First-principles data

formula; symmetry; case; functional; result; measured
Zr3MgN; Pm-3m; -; DFT-PBEsol; E_form -0.8 eV per atom; -
schiavinatoite (NbBO4); -; -; r2SCAN+rVV10; "density 5.26 g/cm³; energy relative to competing phases -73 meV per atom; cohesive energy (E_coh) 6.94 eV per atom"; density 5.27 g/cm³ (zircon type, X-ray density)
TaRb3O4; P2_13; -; r2SCAN, of the electrons alone, at long wavelengths; "linear birefringence 0.000; refraction index 1.631"; -
CdHgLa; P-6m2; -; DFT (r2SCAN); "density 9.33 g/cm³; energy relative to competing phases -2 meV per atom; DOS at E_F 0.74 per eV per atom"; -
TaTcFeRu; F-43m; -; DFT (r2SCAN); total magnetic moment per atom 1.0 Bohr magnetons per atom; -
Cs2N3Cl; P4/mmm; -; DFT (r2SCAN); "density 3.50 g/cm³; energy relative to competing phases 11 meV per atom; cohesive energy (E_coh) 3.70 eV per atom"; -
NbAsS; Immm; -; DFT (r2SCAN); "solar-weighted absorptance of a planar surface 54 %; luminous transmittance in daylight (200 nm film) 0.0 %; reflectivity at 633 nm 47 %; negative of the ratio of the real to the imaginary part of the permittivity at 633 nm 0.00; reflectance difference between polarizations at 633 nm 13 points"; -
Au4Ca2Ba; Immm; -; PBEsol with the coupling to phonons; electronic heat capacity coefficient γ_el 8.03 mJ/(mol K²); -
thiogallate-type Al2CdS4; -; -; hybrid DFT (HSE06); "theoretical direct gap E_g^dir 3.99 eV; density 3.05 g/cm³; energy relative to competing phases -34 meV per atom"; band gap 3.82 eV (single crystal, 295 K, transmittance and reflectance), density 3.06 g/cm³ (thiogallate)
ZnPt2Pd3Se; Pmm2; wavelength: 633, thickness: 10; DFT-PBEsol; "minimum plasma energy over polarizations 1.97 eV; second-highest principal plasma energy divided by the highest 0.91; reflectivity at 633 nm 69 %; negative of the ratio of the real to the imaginary part of the permittivity at 633 nm 0.58; CIE L* 84; a* 4"; -
ordered Cs2Te0.5S2.5; Cm; -; r2SCAN+rVV10; mean atomic volume 35 Å^3/atom; -
Ag2Tl2SiS4; Ibam; -; r2SCAN+rVV10; mean atomic volume 23 Å^3/atom; -
Ag2PbBr4; I4/mmm; -; r2SCAN, harmonic; "lowest optical phonon frequency ω_opt(Γ) in r2SCAN (< 0 if imaginary) 23 cm^-1; r2SCAN wavenumber of the highest optical mode at Γ excluding the non-analytical term 116 cm^-1; lowest cell-doubling phonon frequency (r2SCAN, negative if imaginary) -28 cm^-1; most negative vibrational frequency with the r2SCAN meta-GGA (0 if all frequencies are real) -28 cm^-1; maximum phonon wavenumber at the r2SCAN level 162 cm^-1"; -
PdCaSr; Pnma; -; DFT (r2SCAN); mean atomic volume 30 Å^3/atom; -
half-Heusler SnCoTa; -; -; DFT (r2SCAN); E_form -0.2 eV per atom; -
NiBaF5; C2/m; -; r2SCAN+U; "G-modulus 29 GPa; E 74 GPa"; -
Pb2BO3F; R3; -; DFT (r2SCAN); total magnetic moment per atom 0.0 Bohr magnetons per atom; -
alpha-RbN3; I4/mcm; -; G₀W₀@r2SCAN (with r2SCAN's spin-orbit coupling added); "theoretical min. direct gap (G0W0, incl. SOC) 7.86 eV; theoretical G₀W₀+SOC gap difference E_g(direct) − E_g(fundamental) 0.12 eV"; -
Na2KHS2; P6_3mc; -; DFT (r2SCAN); mean atomic volume 23 Å^3/atom; -
AlNb3Zr2; R-3m; -; DFT-PBEsol; "density 7.10 g/cm³; DOS at E_F 1.32 per eV per atom"; -
Ga2ZnMo; I4/mmm; -; DFT (r2SCAN); mean atomic volume 15 Å^3/atom; -
PbLi2O3; C2/c; -; hybrid DFT (HSE06); theoretical band gap E_g 2.3 eV; -
Li5Cu5Zn6Ga4; I-4; -; DFT (r2SCAN); mean atomic volume 13 Å^3/atom; -
ScI3Cl2; C2/m; -; r2SCAN+rVV10; E_form -1.4 eV per atom; -